First-principles data

β-CdH2O2
functional: PBE+D3(BJ)
unit cell dimension a: 3.556 angstrom
cell length c: 4.593 angstrom
calculated density: 4.833 g cm⁻³
mean distance to the closest neighbouring atom: 1.253 angstrom
measured: a = 3.475, c = 4.67 Å, density = 4.79 g/cm³ (hexagonal)

AgTi2 (space group I4/mmm), ε_biax = +1.5% in the (001) plane
functional: PBEsol
unit cell dimension a: 2.943 angstrom
cell length c: 11.58 angstrom
calculated density: 6.742 g cm⁻³
mean distance to the closest neighbouring atom: 2.805 angstrom
smallest first-neighbour distance of titanium: 2.771 angstrom
longest center-to-vertex distance in the Ti coordination polyhedron: 2.943 angstrom
measured: unstrained AgTi2 (MoSi2 type (C11b), I4/mmm): a = 2.96, c = 11.85 Å (converted to the accepted unit cell)

graphite (carbon) (space group P63/mmc), ε_biax = -1.2% in the (0001) plane
functional: rev-vdW-DF2
unit cell dimension a: 2.435 angstrom
cell length c: 6.587 angstrom
calculated density: 2.358 g cm⁻³
mean distance to the closest neighbouring atom: 1.406 angstrom
smallest first-neighbour distance of carbon: 1.406 angstrom
longest center-to-vertex distance in the C coordination polyhedron: 1.406 angstrom
measured: unstrained C (hexagonal (graphite), P63/mmc): density = 2.25 g/cm³; unstrained C (hexagonal graphite, P63/mmc): a = 2.464, c = 6.711 Å (neutron diffraction)

D022 Ga3Nb, ε_biax = +1.5% in the (001) plane
functional: PBEsol
unit cell dimension a: 3.830 angstrom
cell length c: 8.622 angstrom
calculated density: 7.932 g cm⁻³
mean distance to the closest neighbouring atom: 2.708 angstrom
smallest first-neighbour distance of niobium: 2.708 angstrom
longest center-to-vertex distance in the Nb coordination polyhedron: 2.883 angstrom
measured: unstrained Ga3Nb (I4/mmm): a = 3.803 Å

lanthanum yttrium oxide (space group P3m1), under an applied pressure of 3 GPa
functional: PBEsol
unit cell dimension a: 3.763 angstrom
cell length c: 5.831 angstrom
calculated density: 6.405 g cm⁻³
mean distance to the closest neighbouring atom: 2.296 angstrom
smallest first-neighbour distance of yttrium: 2.192 angstrom
longest center-to-vertex distance in the Y coordination polyhedron: 2.218 angstrom

defect chalcopyrite HgGa2S4 (space group I-4)
functional: PBEsol
unit cell dimension a: 5.511 angstrom
cell length c: 10.23 angstrom
calculated density: 5.005 g cm⁻³
mean distance to the closest neighbouring atom: 2.322 angstrom
average distance d_avg from Ga to the 4 nearest atoms: 2.287 angstrom
measured: a = 5.507, c = 10.23 Å (tetragonal), density = 5 g/cm³ (defect chalcopyrite)

GaN2Sc (space group P3m1)
functional: PBEsol
unit cell dimension a: 3.358 angstrom
cell length c: 5.222 angstrom
calculated density: 4.645 g cm⁻³
mean distance to the closest neighbouring atom: 1.984 angstrom
smallest first-neighbour distance of gallium: 1.946 angstrom
longest center-to-vertex distance in the Ga coordination polyhedron: 2.013 angstrom

ZnO (space group F-43m), at 15 GPa
functional: PBEsol
unit cell dimension a: 4.424 angstrom
calculated density: 6.241 g cm⁻³
mean distance to the closest neighbouring atom: 1.916 angstrom
smallest first-neighbour distance of zinc: 1.916 angstrom
longest center-to-vertex distance in the Zn coordination polyhedron: 1.916 angstrom
volumetric strain: -8.095 %
measured: ZnO (zinc-blende, F-43m) at ambient pressure: a = 4.47 Å; ZnO (zincite, P63mc) at ambient pressure: density = 5.61 g/cm³

NaCl-type sodium hydride
functional: PBEsol
unit cell dimension a: 4.791 angstrom
calculated density: 1.449 g cm⁻³
mean distance to the closest neighbouring atom: 2.396 angstrom
average distance d_avg from H to the 6 nearest atoms: 2.396 angstrom
measured: a = 4.89 Å (rock salt), density = 1.39 g/cm³ (cubic)

NaInO2 (space group R-3m)
functional: PBEsol
unit cell dimension a: 3.239 angstrom
cell length c: 16.39 angstrom
calculated density: 5.680 g cm⁻³
mean distance to the closest neighbouring atom: 2.263 angstrom
smallest first-neighbour distance of indium: 2.204 angstrom
longest center-to-vertex distance in the In coordination polyhedron: 2.204 angstrom
measured: a = 3.235 Å (rhombohedral delafossite, hexagonal setting)

half-Heusler lithium zinc arsenide (space group F-43m), under an applied pressure of 4 GPa
functional: PBEsol
unit cell dimension a: 5.776 angstrom
calculated density: 5.076 g cm⁻³
mean distance to the closest neighbouring atom: 2.501 angstrom
smallest first-neighbour distance of zinc: 2.501 angstrom
longest center-to-vertex distance in the Zn coordination polyhedron: 2.501 angstrom
volumetric strain: -5.607 %
measured: LiZnAs (F-43m) at ambient pressure: a = 5.94 Å (powder); LiZnAs (zincblende, F-43m) at ambient pressure: density = 4.58 g/cm³

delta-tungsten carbide, +2.4% strain applied along the [0001] axis
functional: PBEsol
unit cell dimension a: 2.886 angstrom
cell length c: 2.895 angstrom
calculated density: 15.57 g cm⁻³
mean distance to the closest neighbouring atom: 2.207 angstrom
smallest first-neighbour distance of carbon: 2.207 angstrom
longest center-to-vertex distance in the C coordination polyhedron: 2.207 angstrom
measured: unstrained WC (P-6m2): density = 15.7 g/cm³ (pore-free); unstrained WC (hexagonal, P-6m2): a = 2.9, c = 2.83 Å

iron pyrite (FeS2), under an applied pressure of 10 GPa
functional: PBEsol
unit cell dimension a: 5.242 angstrom
calculated density: 5.531 g cm⁻³
mean distance to the closest neighbouring atom: 2.159 angstrom
smallest first-neighbour distance of iron: 2.185 angstrom
longest center-to-vertex distance in the Fe coordination polyhedron: 2.185 angstrom
volumetric strain: -4.757 %
measured: FeS2 (pyrite, Pa-3) at ambient pressure: a = 5.404 Å, density = 5.016 g/cm³ (298 K)

chalcopyrite AlGaN2
functional: PBEsol
unit cell dimension a: 4.434 angstrom
cell length c: 8.883 angstrom
calculated density: 4.744 g cm⁻³
mean distance to the closest neighbouring atom: 1.906 angstrom

monteponite (cadmium oxide), ε_biax = +0.75% in the (111) plane
functional: PBEsol
unit cell dimension a: 4.701 angstrom
calculated density: 8.211 g cm⁻³
mean distance to the closest neighbouring atom: 2.351 angstrom
smallest first-neighbour distance of cadmium: 2.351 angstrom
longest center-to-vertex distance in the Cd coordination polyhedron: 2.351 angstrom
relative change in the (111) interplanar spacing: -0.819 %
measured: unstrained CdO (Fm-3m): a = 4.7 Å, density = 8.15 g/cm³ (293 K, crystalline)

L10 titanium aluminide, under an applied pressure of 2 GPa
functional: PBEsol
unit cell dimension a: 2.783 angstrom
cell length c: 4.009 angstrom
calculated density: 4.003 g cm⁻³
mean distance to the closest neighbouring atom: 2.783 angstrom
smallest first-neighbour distance of aluminum: 2.783 angstrom
longest center-to-vertex distance in the Al coordination polyhedron: 2.809 angstrom
measured: TiAl (tetragonal P4/mmm): a = 2.831, c = 4.067 Å (phase in multiphase Ta-doped Ti-Al alloy, XRD Rietveld refinement); TiAl (γ, L1_0, P4/mmm) at ambient pressure: density = 3.837 g/cm³

AuLi2Sn (space group F-43m), under an applied pressure of 4 GPa
functional: PBEsol
unit cell dimension a: 6.324 angstrom
calculated density: 8.657 g cm⁻³
mean distance to the closest neighbouring atom: 2.738 angstrom
smallest first-neighbour distance of tin: 2.738 angstrom
longest center-to-vertex distance in the Sn coordination polyhedron: 2.738 angstrom
volumetric strain: -5.180 %
measured: AuLi2Sn (F-43m) at ambient pressure: a = 6.438 Å (diffraction)

CaZn2Sb2 (space group P-3m1), at 1.5 GPa
functional: r2SCAN
unit cell dimension a: 4.407 angstrom
cell length c: 7.383 angstrom
calculated density: 5.541 g cm⁻³
mean distance to the closest neighbouring atom: 2.773 angstrom
smallest first-neighbour distance of calcium: 3.176 angstrom
longest center-to-vertex distance in the Ca coordination polyhedron: 3.176 angstrom
measured: CaZn2Sb2 (trigonal CaAl2Si2 type, P-3m1) at ambient pressure: a = 4.434, c = 7.449 Å (173 K, single crystal x-ray diffraction)

Nowotny–Juza lithium zinc nitride
functional: PBEsol
unit cell dimension a: 4.859 angstrom
calculated density: 4.997 g cm⁻³
mean distance to the closest neighbouring atom: 2.104 angstrom
measured: a = 4.877 Å (C1_b, ordered), density = 4.61 g/cm³ (antifluorite type)

STeZn2 (space group P-4m2), ε_biax = +3.6% in the (001) plane
functional: PBEsol
unit cell dimension a: 4.197 angstrom
cell length c: 5.436 angstrom
calculated density: 5.036 g cm⁻³
mean distance to the closest neighbouring atom: 2.455 angstrom
smallest first-neighbour distance of tellurium: 2.604 angstrom
longest center-to-vertex distance in the Te coordination polyhedron: 2.604 angstrom

rhombohedral germanium telluride, ε_biax = +2.4% in the (0001) plane
functional: r2SCAN
unit cell dimension a: 4.287 angstrom
cell length c: 10.76 angstrom
calculated density: 5.826 g cm⁻³
mean distance to the closest neighbouring atom: 2.851 angstrom
smallest first-neighbour distance of tellurium: 2.851 angstrom
longest center-to-vertex distance in the Te coordination polyhedron: 3.292 angstrom
measured: unstrained GeTe (rhombohedral, R3m): density = 6.19 g/cm³; unstrained GeTe (rhombohedrally distorted NaCl type, R3m): a = 4.19, c = 10.6 Å

calcium cyanamide (space group R-3m), under an applied pressure of 5 GPa
functional: r2SCAN
unit cell dimension a: 3.584 angstrom
cell length c: 14.76 angstrom
calculated density: 2.430 g cm⁻³
mean distance to the closest neighbouring atom: 1.521 angstrom
smallest first-neighbour distance of nitrogen: 1.225 angstrom
longest center-to-vertex distance in the N coordination polyhedron: 1.225 angstrom
measured: CaCN2 (F5_1 type, R-3m) at ambient pressure: a = 3.68, c = 14.88 Å; CaCN2 (R-3m) at ambient pressure: density = 2.292 g/cm³ (293 K)

CaAl2Si2-type As2BaMg2
functional: PBEsol
unit cell dimension a: 4.464 angstrom
cell length c: 7.654 angstrom
calculated density: 4.221 g cm⁻³
mean distance to the closest neighbouring atom: 2.823 angstrom

zinc telluride, under an applied pressure of 2 GPa
functional: PBEsol
unit cell dimension a: 5.996 angstrom
calculated density: 5.946 g cm⁻³
mean distance to the closest neighbouring atom: 2.596 angstrom
smallest first-neighbour distance of zinc: 2.596 angstrom
longest center-to-vertex distance in the Zn coordination polyhedron: 2.596 angstrom
volumetric strain: -3.352 %
measured: ZnTe (sphalerite, F-43m) at ambient pressure: a = 6.104 Å; ZnTe (zincblende, F-43m) at ambient pressure: density = 5.7 g/cm³

perovskite-type BRh3Y
functional: PBEsol
unit cell dimension a: 4.149 angstrom
calculated density: 9.494 g cm⁻³
mean distance to the closest neighbouring atom: 2.247 angstrom
measured: a = 4.165 Å (300 K, powder X-ray diffraction)

tetragonal germanium dioxide, ε_biax = +1.5% in the (001) plane
functional: PBEsol
unit cell dimension a: 4.497 angstrom
cell length c: 2.860 angstrom
calculated density: 6.008 g cm⁻³
mean distance to the closest neighbouring atom: 1.882 angstrom
smallest first-neighbour distance of oxygen: 1.882 angstrom
longest center-to-vertex distance in the O coordination polyhedron: 1.956 angstrom
measured: unstrained GeO2 (argutite (tetragonal), P42/mnm): a = 4.395, c = 2.852 Å; unstrained GeO2 (rutile structure, P42/mnm): density = 6.279 g/cm³ (298 K)

hcp yttrium (space group P63/mmc)
functional: PBEsol
unit cell dimension a: 3.598 angstrom
cell length c: 5.562 angstrom
calculated density: 4.736 g cm⁻³
mean distance to the closest neighbouring atom: 3.471 angstrom
measured: a = 3.647 Å, density = 4.469 g/cm³ (α, hcp)

φ-AgIn2 (space group I4/mcm), at 2 GPa
functional: PBEsol
unit cell dimension a: 6.734 angstrom
cell length c: 5.606 angstrom
calculated density: 8.820 g cm⁻³
mean distance to the closest neighbouring atom: 2.872 angstrom
smallest first-neighbour distance of indium: 2.907 angstrom
longest center-to-vertex distance in the In coordination polyhedron: 3.602 angstrom
measured: AgIn2 (CuAl2 type, I4/mcm) at ambient pressure: a = 6.883, c = 5.615 Å

indium antimonide, under an applied pressure of 2 GPa
functional: PBEsol
unit cell dimension a: 6.431 angstrom
calculated density: 5.909 g cm⁻³
mean distance to the closest neighbouring atom: 2.784 angstrom
smallest first-neighbour distance of antimony: 2.784 angstrom
longest center-to-vertex distance in the Sb coordination polyhedron: 2.784 angstrom
volumetric strain: -4.142 %
measured: InSb (F-43m) at ambient pressure: a = 6.48 Å (300 K); InSb (cubic, F-43m) at ambient pressure: density = 5.775 g/cm³ (300 K)

Al3BN2P2 (space group P-4m2), +0.8% strain applied along the [001] axis
functional: r2SCAN
unit cell dimension a: 3.311 angstrom
cell length c: 9.399 angstrom
calculated density: 2.928 g cm⁻³
mean distance to the closest neighbouring atom: 1.957 angstrom
smallest first-neighbour distance of nitrogen: 1.932 angstrom
longest center-to-vertex distance in the N coordination polyhedron: 1.947 angstrom

GaAlO3 (space group R3m), +1% biaxial strain in the (0001) plane
functional: PBE+D3(BJ)
unit cell dimension a: 3.049 angstrom
cell length c: 19.21 angstrom
calculated density: 4.659 g cm⁻³
mean distance to the closest neighbouring atom: 1.868 angstrom
smallest first-neighbour distance of gallium: 1.835 angstrom
longest center-to-vertex distance in the Ga coordination polyhedron: 1.855 angstrom

NaTl-type LiZn
functional: PBEsol
unit cell dimension a: 6.062 angstrom
calculated density: 4.312 g cm⁻³
mean distance to the closest neighbouring atom: 2.625 angstrom
measured: a = 6.222 Å (NaTl type (B32))